{"formula": "SrPtZn", "sg": "Pnma", "xc": "DFT-LDA", "V/N [A^3/atom]": 20.4}
{"formula": "MnP-type PtGe", "xc": "the Boltzmann equation for a metal (on r2SCAN's electron-phonon coupling, with PBEsol's spin-orbit correction)", "electronic mean free path ℓ at T = 300 K from r²SCAN, with any spin–orbit coupling correction included [nm]": 7.5, "phonon contribution to the electrical resistivity at 300 K [μΩ·cm]": 27.54, "r2SCAN resistivity of a square wire of width 8 nm at 300 K, including any spin-orbit correction [μΩ·cm]": 42.7, "electron Drude lifetime τD at T = 300 K from r2SCAN, with spin–orbit correction if any [fs]": 9.8, "ratio of worst-direction to best-direction resistivity in r2SCAN, after any SOC correction": 1.35, "r2SCAN electron-phonon resistivity at 300 K in the lowest-resistivity direction, including any SOC correction [μΩ·cm]": 23.30}
{"formula": "Li2SrSiSe4", "sg": "I-42m", "xc": "r²SCAN", "calculated VBM–CBM gap [eV]": 2.38}
{"formula": "ZnV4(PO4)6", "sg": "P-1", "xc": "Boltzmann equation in r2SCAN+U", "remark": "without scattering by spins", "r2SCAN+U Boltzmann-transport phonon thermal conductivity anisotropy factor (highest/lowest direction) at T = 300 K": 1.40, "κ_lat along the lowest-conductivity axis (T = 300 K, BTE, r²SCAN+U) [W/m-K]": 2.19, "r2SCAN+U direction-averaged lattice thermal conductivity κL at 300 K [W/m-K]": 2.67}
{"formula": "perovskite PrGaO3", "xc": "r²SCAN", "BTE-calculated LTC along the a axis at 300 K using r2SCAN [W/m-K]": 5.08, "lattice thermal conductivity along the b axis at 300 K (BTE, r2SCAN) [W/m-K]": 5.73, "lattice thermal conductivity κL in the c direction at 300 K from the phonon BTE with the r2SCAN functional [W/m-K]": 6.49, "Λ50 at 300 K (phonon BTE, r2SCAN) [nm]": 43.8, "isotope-pure κph at T = 300 K, averaged over directions (BTE, r2SCAN) [W/m-K]": 5.79, "4-phonon to total scattering rate ratio for heat-carrying modes (phonon BTE, r2SCAN, 300 K) [%]": 6.0}
{"formula": "CuGa2AsS2", "sg": "I-4m2", "xc": "r²SCAN", "crystal density [g cm⁻³]": 4.74, "signed distance to the hull of all other phases (positive above) [meV/atom]": 39}
{"formula": "spinel CdAl2S4", "measured": "CdAl2S4 (I-4): band gap = 3.82 eV (single crystal, 295 K, transmittance and reflectance)", "xc": "HSE", "calculated minimum direct band gap [eV]": 3.54}
{"formula": "O3-LiCrO2", "case": "(10-14) slab", "xc": "r2SCAN+U", "E_surf [J m⁻²]": 1.26}